Calculated properties

formula	symmetry	case	theory	remark	result	measured
delta3-molybdenum mononitride	-	-0.5% isotropic strain within the (0001) plane	PBE	-	density of states within about 0.4 eV of the Fermi level 0.410 states/eV per atom; energy relative to the unstrained cell 1.087 meV/atom; mean in-plane stress, positive in tension -3.052 GPa	-
BaAlBO3F2	P-62c	+1.5% uniaxial strain along [0001], other dimensions held	PET-OMAD-S+D3(BJ) (machine-learned potential)	-	energy relative to the unstrained cell 0.761 meV/atom; uniaxial stress, positive in tension 1.374 GPa	-
cubic LiTl2InF6 (lithium thallium indium fluoride)	Fm-3m, no. 225	-	vdW-DF2	-	volume 16.2 Å³ per atom	-
orthorhombic sodium peroxide	Immm, no. 71	-1.2% isotropic strain within the (010) plane	PET-MAD-S 1.6+D3(BJ) (machine-learned potential)	-	volume 12.3 Å³ per atom	unstrained NaO (P-62m): volume = 12.48 Å³/atom (diffraction)
Ti3ZrTe4P2	-	2D sheet, strained +3% along both in-plane axes	PET-OMat-S (machine-learned potential)	-	energy relative to the unstrained cell 15.51 meV/atom; mean in-plane stress, positive in tension 3.290 N/m	-
orthorhombic Au-In compound Au2In	Amm2, no. 38	+3% isotropic strain within the (001) plane	PBE	-	longest distance from Au to its first shell of neighbours 3.447 Å; strain normal to the (001) plane -5.928 %	-
15R-zinc sulfide	-	initial structure: R3m, variant 2	r2SCAN	doubtful: it includes the strain energy of another functional's geometry	energy relative to the R3m (form 1) structure 0.27 meV/atom	-
tetragonal PbMgO2 (lead magnesium oxide)	P4mm, no. 99	-	rev-vdW-DF2	-	formation energy -1.80 eV per atom	-